Computed values

Calculations on cubic ZrGa₁₂ (#225) with DFT (PBEsol) yield a volume of 22 Å³/atom.
Calculations on hexagonal TiO₂ (titanium dioxide) (#194) with LAK yield a volume of 25 Å³/atom. In experiments on TiO2 (P42/mnm), the volume is 10.41 Å³/atom (diffraction).
Calculations on orthorhombic Li₃NpO₄ (#69) with r2SCAN meta-GGA yield a volume of 10 Å³/atom.
With r2SCAN+D3(BJ), we obtain for monoclinic C₈H₁₈N₂Se₄ (#12) a volume of 12 Å³/atom.
With r2SCAN meta-GGA, we obtain for tetragonal ordered Ge₀.₅SiSn₀.₅C (#119) a volume of 15 Å³/atom.
Calculations on orthorhombic SrAg₃ (#59) with r2SCAN+SOC yield a volume of 24 Å³/atom.
Calculations on tetragonal TaPt₆Ga (#123) with DFT-LDA yield a volume of 15 Å³/atom.
Calculations on C13H10N4Te5 (C2) (+1.5% biaxial strain in the (010) plane) with HSE06+D3 yield a volume of 15 Å³/atom.
Calculations on NiAs-type PtSn (+1.5% biaxial strain parallel to (112̄0)) with DFT (PBEsol) yield a volume of 20 Å³/atom. In experiments on unstrained PtSn (P63/mmc), the volume is 19.91 Å³/atom (diffraction).
Calculations on monoclinic Si₅Ge₆C (#6) with r2SCAN meta-GGA yield a volume of 20 Å³/atom.
Calculations on monoclinic sodium nickel oxide (-1.5% biaxial strain parallel to (001)) with DFT (PBEsol) yield a volume of 10 Å³/atom. Experimentally, unstrained NaNiO2 (C2/m) has a volume of 9.98 Å³/atom (diffraction).
Calculations on monoclinic La₄As₂SSe₂ (#12) (-2% strain applied along the [010] axis) with DFT (PBEsol) yield a volume of 27 Å³/atom.
Calculations on monoclinic H₂CdF₄ (#12) (pressure: 7.5 GPa) with DFT (PBEsol) yield a volume of 9 Å³/atom.
Calculations on cubic Lu₃InC (#221) with BLYP yield a volume of 23 Å³/atom.
With PET-MAD-S 1.6+D3(BJ) (machine-learned potential), we obtain for rhombohedral Li₇TaO₆ (#146) a volume of 9 Å³/atom.
With DFT (PBEsol), we obtain for tetragonal BaCu₂S₂ (#139) a volume of 18 Å³/atom. Measurements on BaCu2S2 (Pnma) find a volume of 19.51 Å³/atom (diffraction).
With HSE06+D3, we obtain for hexagonal ordered W₀.₅Mo₀.₅S₂ (#187) (ordered, space group P6̄m2, 50% unlike pairs) a volume of 18 Å³/atom.
Calculations on orthorhombic Nb₈Mo₆FeNi (#69) (pressure: 6 GPa) with PET-MAD-S 1.6 (machine-learned potential) yield a volume of 16 Å³/atom.
Calculations on rhombohedral PbNiC₂O₆ (#166) (pressure: 7.5 GPa) with HSE06 hybrid DFT yield a volume of 11 Å³/atom.
With vdW-DF3-opt2, we obtain for Rb2CdTiO4 (I-4) a volume of 18 Å³/atom.
With MACE-MPA-0 (machine-learned potential), we obtain for tetragonal Na₃FeO₄ (sodium ferrate(V)) (#139) (remark: not the ground state) a volume of 14 Å³/atom.
Calculations on tetragonal MgC₄O₄ (#141) with MACE-MPA-0 (machine-learned potential) yield a volume of 12 Å³/atom.
Calculations on rhombohedral Hg₃Zn₄S₃Te₄ (#160) with DFT (PBEsol) yield a volume of 27 Å³/atom.
Calculations on monoclinic ScCoBC (#6) (ordered, space group Pm, 100% unlike pairs) with r2SCAN+rVV10 yield a volume of 11 Å³/atom.